Computed values

BaPt$_{3}$Cu$_{2}$ (P6/mmm), uniaxial strain ε = +2.4% along [0001] / PET-OMAD-S (machine-learned potential) / average volume per atom: 17.8 Å³ per atom
CoNi$_{4}$Ag$_{3}$ (P4mm) / PET-OMat-S (machine-learned potential) / average volume per atom: 13.4 Å³ per atom
Zn$_{2}$AuAl (P4/mmm) / MACE-MPA-0 (machine-learned potential) / bulk modulus K: 79 GPa
Cs1 I4 Mg1 Rb1 (No. 65) / vdW-DF2 / hole conductivity effective mass (directional harmonic mean): 1.217 m₀ / total energy with respect to the I4mm-ordered phase: -0.087 meV atom⁻¹
PtI$_{2}$Br (C2/c), (001) in-plane biaxial strain of -2% / HSE06 / average volume per atom: 34.6 Å³ per atom
KGeO (I4/mmm), constrained to the RbGeO lattice / r2SCAN / computed E$_{g}$: 0.00 eV
Ni$_{2}$AuCuSn$_{4}$ (P-31m) / HSE12s / average DOS within approximately ±0.4 eV of the Fermi level: 0.320 states/eV per atom
Ge$_{3}$Sn$_{2}$Se$_{2}$Te$_{3}$ (C2/m) / HSE06 / average volume per atom: 27.0 Å³ per atom
triclinic tetrathiafulvalene (C$_{6}$H$_{4}$S$_{4}$), pressurized to 2 GPa / PET-OMat-S+D3(BJ) (machine-learned potential) / frequency of the lowest Γ-point optical mode (negative values denote imaginary frequencies): 13.33 cm⁻¹
Na$_{2}$InGaTe$_{4}$ (Fmm2) / HSE06 / computed E$_{g}$: 1.25 eV
BaRhIrSn$_{2}$ (P4/nmm) / SevenNet-l3i5 (machine-learned potential) / Voigt–Reuss–Hill shear modulus: 17.73 GPa / Young's modulus (Voigt–Reuss–Hill average): 49.79 GPa / C11: 115.8 GPa / C12: 59.46 GPa / C13: 79.95 GPa / C33: 113.3 GPa
KScNb2O6 (I-42m) / SevenNet-l3i5 (machine-learned potential) / formation energy from the elements: -2.48 eV atom⁻¹
Hf$_{3}$Se$_{4}$Te$_{2}$ (C2/m), pressurized to 1.5 GPa / HSE06+D3(BJ) / computed E$_{g}$: 0.32 eV
YNi$_{3}$Si$_{2}$ (P6/mmm) / PBEsol+DMFT / largest long-lived d-shell local moment in the paramagnetic state: 0.086 μB / max. d-shell μ$_{inst}$: 0.999 μB / quasi-particle mass in units of the bare band mass: 1.211
KGeO$_{2}$H (Cmcm) / TASK (remark: doubtful) / hole conductivity effective mass (directional harmonic mean): 2.088 m₀
Fe$_{5}$Ni$_{6}$Ge (C2/m) / r2SCAN / formation energy from the elements: -0.11 eV atom⁻¹
GeH$_{4}$ (C2/c), pressurized to 2 GPa / r²SCAN+D3(BJ) / m$_{e}$*: 0.48 m₀
Pb$_{2}$CdSnTe$_{4}$ (R3m), uniaxial strain ε = -1% along [0001] / PBEsol / average volume per atom: 31.0 Å³ per atom
InGa$_{4}$P$_{4}$Sb (Imm2) / HSE06 / computed E$_{g}$^dir: 0.909 eV
CSe$_{2}$ (Pa-3) / r²SCAN+rVV10 / relative energy vs. the R-3c polymorph: 906.8 meV atom⁻¹
A-Gd$_{2}$O$_{3}$, (11-20) in-plane biaxial strain of +0.8% / PBEsol / out-of-plane strain normal to (11-20): -0.796 %
Ga$_{5}$B$_{2}$P$_{4}$Sb$_{3}$ (R3m) / MACE-MPA-0 (machine-learned potential) / bulk modulus K: 73 GPa
BaSi$_{7}$P$_{10}$ (P1) / HSE06 / computed E$_{g}$: 1.41 eV
corundum-type In$_{2}$O$_{3}$ (R-3c) / r2SCAN / average volume per atom: 12.8 Å³ per atom [experiment: volume = 12.61 Å³/atom (diffraction)]